1. tetragonal PbF4 (I4/mmm, tetragonal): r²SCAN+D3(BJ) computed band gap 2.8 eV
2. monoclinic ZrWMo2N4 (P2/m, monoclinic), biaxially strained by +1% in the (010) plane: DFT (PBEsol) volume 10 Å³/atom
3. monoclinic Ti2Fe4O9 (Cc, monoclinic): PBE+U energy of formation -2.4 eV/atom
4. As (Pm-3m): DFT-LDA volume 19 Å³/atom; vs expt.: As (R-3m): volume = 21.33 Å³/atom (78 K, diffraction)
5. orthorhombic ZrSi (Cmmm, orthorhombic): LAK density of states within about 0.2 eV of the Fermi level 0.393 states/eV per atom, mean Fermi velocity 5.128 10⁵ m/s
6. rhombohedral SbFeNi2O6 (R3, rhombohedral), biaxially strained by +1% in the (0001) plane: DFT (PBE) volume 11 Å³/atom
7. cubic Fe2Ni (Fd-3m, cubic): DFT (PBEsol) (remark: doubtful) energy relative to the Cmme structure 161.6 meV/atom
8. hexagonal Eu6AgIn (P-6m2, hexagonal): r2SCAN meta-GGA energy of formation -0.2 eV/atom